First-principles data

LiSrSb (space group P4/nmm, tetragonal) | PET-MAD-S 1.6 (machine-learned potential) | atomic volume: 27.7 Å³ per atom; vs experiment: LiSrSb (Pnma): volume = 27.29 Å³/atom (diffraction)
ordered Hf$_{1.5}$Ti$_{0.5}$Pd (space group P4mm, tetragonal), biaxial ε$_∥$ = -2.4%, (001) plane | LDA | atomic volume: 17.3 Å³ per atom
ordered Ta$_{0.5}$Nb$_{0.5}$Cr$_2$ (space group I$\bar{4}$m2, tetragonal) | r2SCAN | atomic volume: 13.7 Å³ per atom
Mg$_2$Si (space group Fm$\bar{3}$m, cubic) | PET-MAD-S 1.6 (machine-learned potential) | atomic volume: 21.1 Å³ per atom; vs experiment: volume = 21.22 Å³/atom (diffraction)
NbNi2 (space group Immm) | PBEsol | atomic volume: 12.6 Å³ per atom
HfPdCuSi2 (space group I-4m2) | AM05 | atomic volume: 14.5 Å³ per atom
O1-NiO$_2$ (space group P$\bar{3}$m1, trigonal) | r²SCAN+rVV10 | atomic volume: 9.6 Å³ per atom
chalcopyrite CuGaSe$_2$ (space group I$\bar{4}$2d, tetragonal) | PBEsol+D3 | atomic volume: 21.5 Å³ per atom; vs experiment: volume = 21.76 Å³/atom (293 K, diffraction)
stannite Cu2ZnGeS4 (space group I-42m), -0.5% biaxial strain in the (001) plane | HSE06 | atomic volume: 18.8 Å³ per atom
CaMg$_5$N$_2$Bi$_2$ (space group I4/mmm, tetragonal) | PET-OMAD-S (machine-learned potential) | atomic volume: 17.9 Å³ per atom
Cs$_2$CuAuCl$_6$ (space group I4/mmm, tetragonal) | HSE06 | atomic volume: 30.6 Å³ per atom
LaYAuZn (space group F$\bar{4}$3m, cubic) | PET-MAD-S 1.6 (machine-learned potential) | atomic volume: 24.6 Å³ per atom
Zn2SnSiSb2P2 (space group P1) | PBEsol | atomic volume: 24.3 Å³ per atom
CsRb$_2$I$_3$ (space group P$\bar{3}$m1, trigonal) | PBEsol | atomic volume: 50.9 Å³ per atom
RbBa$_2$AgBr$_6$ (space group R3, rhombohedral) | PBEsol | atomic volume: 38.1 Å³ per atom
NbIrCuPt (space group Pmmm) | HSE06 | atomic volume: 14.6 Å³ per atom